Q: What does SevenNet-l3i5 (machine-learned potential) give for Sr₂WTiO₆ (C2/m) (uniaxial [100] strain of -2.4%)?
A: The average volume per atom is 12.9 A^3/atom.

Task: estimate the HSE06 result for Sc₃Ru₂Ga (P4/mmm).
Answer: average volume per atom 17.1 A^3/atom

Q: What does AM05 give for La₃Cr₂N₆ (I4/mmm) (AFM, alternating (100) planes)?
A: The D(E) averaged from about 0.4 eV below to about 0.4 eV above EF is 0.530 states/eV per atom.

Task: estimate the HSE06+D3 result for C₁₀H₆Ga₂F₄N₄ (C2/m).
Answer: calculated bandgap energy 4.92 eV

Task: estimate the r²SCAN result for Sn₄Se₅ (I4/m).
Answer: unit-cell edge length a 9.205 Å, c-axis length 5.852 Å, density ρ 5.824 g/cm³, average nearest-neighbor distance ⟨dNN⟩ 2.807 Å, shortest Sn nearest-neighbour distance 2.803 Å and maximum first-shell bond length around tin 3.000 Å

Task: estimate the rigid-ion Morse (force field) result for LiNbO3-type magnesium metatitanate (R3c) (-2% (0001) biaxial strain).
Answer: average volume per atom 10.0 A^3/atom
When unstrained MgTiO3 (R-3) is measured, the volume is 10.25 Å³/atom (diffraction).

Q: What does rev-vdW-DF2 give for MgScAl₆ (P4/mmm) (-0.5% (001) biaxial strain)?
A: The average volume per atom is 17.3 A^3/atom.

Task: estimate the PBEsol result for Rh₃Ni₃Ru₂Al₈ (P4/mmm) (P4/mmm site ordering, fraction of unlike pairs = 67%).
Answer: average volume per atom 12.7 A^3/atom